Simulation summary

When unstrained V3Ge (Pm-3n) is measured, the band gap is 0 eV (a metal, no gap). r2SCAN meta-GGA gives A15 V3Ge (shear strain of +3.38% between the [001] and [110] directions) a calculated energy gap of 0.0 eV.
DFT (PBEsol) gives Ag4Zn5Al (P4/mmm) a calculated energy gap of 0.0 eV.